Computed values

PbCdI4 (space group P3m1), +2.4% biaxial strain in the (0001) plane by PBE+D3(BJ) → computed E_g^dir 2.050 eV
InAuAlAs3 (space group Cm) by PET-OMat-S (machine-learned potential) → cell volume per atom 26.0 Å^3/atom
FeSi-type RuSi (space group P213) by HSE06@PBE → computed band gap 0.37 eV; vs measured: band gap = 0.31 eV (activated resistivity)
Sr2NiTeO6 (space group I4/m), uniaxial strain ε = +0.5% along [001] by r²SCAN (remark: not the ground state) → maximum local spin moment 1.667 μ_B
Cu2MnBr6, nanosheet by GGA-PBEsol → maximum local spin moment 3.334 μ_B
KClF2 (space group R-3m) by GGA-PBEsol → effective mass of electrons 1.75 mₑ
stannite Cu2HgSnSe4 (space group I-42m) by GGA-PBEsol → cell volume per atom 24.2 Å^3/atom; vs measured: volume = 24.25 Å³/atom (diffraction)
MgAlSe2I (space group P2/m), strained +1.8% in shear between [001] and [010] by GW (G0W0@PBEsol) → computed E_g^dir 2.435 eV
Mn3Sn3GeO8 (space group P1) by r²SCAN → maximum local spin moment 4.460 μ_B
FeNiCdZn (space group Pmm2), +1.2% biaxial strain in the (001) plane by GGA-PBE → distance from nickel to the furthest atom in its first coordination sphere 2.918 Å, lattice strain Δd/d_0 of the (001) planes -1.334 %
Mg4ZrN4 (space group P-43m), +1.5% biaxial strain in the (001) plane by PBE0@PBE → computed E_g^dir 4.394 eV
TiPdSi2 (space group Pmc2_1), (001)-plane biaxial strain: +1.5% by GGA-PBEsol → E_strained − E_unstrained 4.036 meV atom⁻¹, mean biaxial stress (tension positive) 3.051 GPa
ordered W0.25Mo0.75N (space group P-6m2), uniaxial strain ε = +2% along [1-100] by SevenNet-0 (machine-learned potential) → E_strained − E_unstrained 3.462 meV atom⁻¹, tension-positive uniaxial stress 5.524 GPa
HgZnSe2 (space group P3m1), P3m1 order with 38% unlike pairs by PET-OMAD-S+D3(BJ) (machine-learned potential) → K_0 60 GPa
ordered Zr0.5Ti0.5SnO4 (space group I-4) by GGA-PBE → computed E_g^dir 2.414 eV
Fe4ZnB4Si (space group Cmmm), spin polarization neglected by PW91 → density of electronic states g(E) within roughly 0.2 eV on either side of the Fermi level 0.610 states/eV per atom